{"formula": "ordered Ta₀.₆Nb₀.₄C", "sg": "C2/m, #12", "xc": "WC", "average volume per atom [Å^3/atom]": 11}
{"formula": "CuScO₂", "sg": "P6₃mc, #186", "case": "at a pressure of 2.5 GPa", "xc": "DFT-PBE", "average volume per atom [Å^3/atom]": 12, "expt.": "CuScO2 (P63/mmc) at ambient pressure: volume 12.77 Å³/atom (100 K, diffraction)"}
{"formula": "SrB₆", "sg": "Pm3̄m, #221", "xc": "DFT-r2SCAN", "average volume per atom [Å^3/atom]": 10}
{"formula": "BaNCTeCl", "sg": "P21/m", "case": "+1.2% biaxial strain in the (100) plane", "xc": "DFT-PBE", "average volume per atom [Å^3/atom]": 29}